First-principles data

## rocksalt HfN
PBEsol results
formation energy: -1.88 eV/atom
experimental value: formation enthalpy = -88.2 kcal/mol (B1, 298 K)

## skutterudite IrSb3
LAK results
calculated least direct gap: 0.22 eV

## zincblende BP
BEEF-vdW results
remark: without LO-TO splitting
highest zone-center phonon: 803 cm-1
experimental value: highest zone-centre phonon = 794 cm⁻¹ (zinc blende, 300 K, Raman scattering)

## AlV2C MAX phase (P6_3/mmc)
PBE+D3 results
formation energy: -0.53 eV/atom
experimental value: formation enthalpy = -188 kJ/mol (give or take 0.037, at 298 K, from a reaction's equilibrium temperature)

## NaCl-type SmTe, 4f states included as valence states
HSE06 results
calculated least direct gap: 0.82 eV
experimental value: band gap = 0.63 eV

## CaNb2O6 (Pbcn)
RPBE results
static dielectric constant: 23.6
experimental value: static permittivity = 22.8 (298 K, component 11, at 5-500 kHz)

## InYBa2Te5 (Cmc2_1)
revPBE results
formation energy: -1.33 eV/atom

## forsterite (Mg2SiO4)
rVV10 results
volume: 10.7 Å³/atom
experimental value: volume = 10.37 Å³/atom (295 K, diffraction)

## beta-brass (ZnCu) (Pm-3m)
LDA results
elastic constant C33: 163 GPa
elastic constant C44: 105 GPa
elastic constant C66: 105 GPa
experimental value: C44 = 82.2 GPa (beta-brass, single crystal, 298 K, ultrasonic pulsing)

## Sn4As3 (R-3m)
MS2 results
remark: the same as without the splitting, since it is a metal in MS2
highest phonon at Γ with LO-TO splitting: 165 cm⁻¹

## LiGaO2 (Pna21), on the r2SCAN structure
HSE06 with spin-orbit coupling results
calculated band gap: 5.09 eV
experimental value: band gap = 5.6 eV (powder, optical band gap)

## TiAg2Cs2S4 (P4_2/mcm)
r2SCAN+rVV10 results
lattice constant a: 6.005 Å
lattice constant c: 13.597 Å
experimental value: a = 6.024, c = 13.566 Å (153 K, X-ray diffraction)

## GaAs
AM05 results
remark: without LO-TO splitting
highest zone-center phonon: 261 cm-1
experimental value: highest zone-centre phonon = 269.1 cm⁻¹ (polycrystal, 295 K, micro-Raman)

## CuCa2O3 (Immm)
PBE results
elastic constant C33: 245 GPa
elastic constant C44: 99.5 GPa
elastic constant C66: 32.9 GPa

## PrFe4P12 (Im-3)
revPBE+D3 results
lattice constant a: 7.681 Å
experimental value: a = 7.813 Å (diffraction)

## half-Heusler FeNbSb
PBE results
isotropic shear modulus: 80.5 GPa
isotropic Young's modulus: 208 GPa
isotropic Poisson's ratio: 0.292
elastic constant C11: 312 GPa
elastic constant C12: 94.2 GPa
elastic constant C13: 94.2 GPa